First-principles data

Task: estimate the GAM result for K3HCl2 (No. 164).
Answer: volume 29.4 Å³/atom

Task: estimate the rev-vdW-DF2 result for Pb4CGe3 (No. 115).
Answer: volume 29.6 Å³/atom

Q: What does r²SCAN give for Zr4N (No. 65)?
A: The volume is 19.6 Å³/atom.

Experiment gives BaSi2 (P-3m1) a volume of 25.20 Å³/atom (diffraction).
Q: What does PET-OMAD-S (machine-learned potential) give for barium disilicide (BaSi2) (No. 12)?
A: The volume is 24.5 Å³/atom.

Task: estimate the HSE result for MgInZr2 (No. 123).
Answer: volume 22.2 Å³/atom

Task: estimate the LDA result for VLiTe2 (No. 194) (-1% isotropic strain within the (0001) plane).
Answer: volume 19.9 Å³/atom

Q: What does vdW-DF3-opt2 give for HfZn2O4 (No. 12)?
A: The volume is 12.6 Å³/atom.

Q: What does vdW-DF2 give for PdTa2Sb3 (No. 115)?
A: The volume is 22.7 Å³/atom.

Experimentally, SnS (Pnma) at ambient pressure has a volume of 24.54 Å³/atom (diffraction).
Task: estimate the r²SCAN-L result for α-tin monosulfide (at 3 gigapascals).
Answer: volume 23.4 Å³/atom

Task: estimate the HSE result for Ge3Si2C (P3m1).
Answer: volume 18.1 Å³/atom

Task: estimate the MACE-MPA-0 (machine-learned potential) result for AgTiB (No. 63).
Answer: volume 13.0 Å³/atom

Task: estimate the HISS result for Ni5Hf (No. 65) (+3% isotropic strain within the (100) plane).
Answer: volume 12.1 Å³/atom

Q: What does r²SCAN give for Ni6YP4 (No. 187)?
A: The volume is 12.2 Å³/atom.

Q: What does PET-MAD-S 1.6 (machine-learned potential) give for Zr3WIn2C2 (P3m1)?
A: The volume is 17.3 Å³/atom.

Task: estimate the GFN1-xTB (tight binding) result for SnSi4 (No. 12).
Answer: volume 23.6 Å³/atom

Q: What does r²SCAN give for Sr4S3Se (No. 123) (at 0.5 gigapascals)?
A: The volume is 28.1 Å³/atom.